First-principles data

AlBN2 in P-3m1, P = 4.5 GPa
functional: PBEsol+D3
calculated band gap: 1.47 eV

Al2PSb in R3m
functional: DFT-HSE06
calculated band gap: 1.11 eV

NaCl-type NTh
functional: DFT-r2SCAN
volume: 17.3 Å³ per atom
lab value: volume = 17.01 Å³/atom (diffraction)

Bi3Sb in Pm, +0.75% uniaxial strain along [001]
functional: PBE+D3
volume: 34.8 Å³ per atom

Mn in Fm-3m, started as fcc
functional: DFT-PBE
volume: 10.7 Å³ per atom
lab value: Mn (I-43m): volume = 12.20 Å³/atom (diffraction)

FeS2Se2Ti2 in C2/m, P = 5 GPa
functional: PET-OMat-S (machine-learned potential)
volume: 15.7 Å³ per atom

GeHfO4 in P-421m
functional: DFT-PBE
hole mass (harmonic mean over directions): 1.954 m_e
shear modulus (Hill average): 110.0 GPa
Young's modulus (Hill average): 279.4 GPa
elastic constant C11: 264.6 GPa
elastic constant C12: 158.6 GPa

Nb2W3C2N3 in Pm, +1% biaxial strain in the (010) plane
functional: PET-OMat-S (machine-learned potential)
energy relative to the unstrained cell: 5.235 meV/atom
mean in-plane stress, positive in tension: 7.572 GPa

α-AlF3 in R-3c, +3% biaxial (0001) strain at constant perpendicular cell length
functional: DFT-PBE
energy relative to the unstrained cell: 4.211 meV/atom
mean in-plane stress, positive in tension: 1.805 GPa

O5STi in Pnma, uniaxially strained by -2% along [010]
functional: DFT-PBEsol
lattice constant a: 11.15 Å
lattice constant b: 5.150 Å
lattice constant c: 6.634 Å
density: 2.788 g/cm³
mean distance to the nearest neighbour: 1.559 Å
shortest distance from O to its first shell of neighbours: 1.463 Å
lab value: O5STi (Pnma): a = 10.953, b = 5.152, c = 6.426 Å (298 K, diffraction, on the paper's own axes); unstrained O5STi (phase not stated): density = 2.96 g/cm³

PtS4Sn in P-3m1
functional: PBE+D3(BJ)
lattice constant a: 3.618 Å
lattice constant c: 10.65 Å
density: 6.079 g/cm³
mean distance to the nearest neighbour: 2.486 Å

ZrMoN2 in R-3m, -0.75% biaxial strain in the (0001) plane
functional: PET-MAD-S 1.6 (machine-learned potential)
energy relative to the unstrained cell: 1.269 meV/atom
mean in-plane stress, positive in tension: -2.377 GPa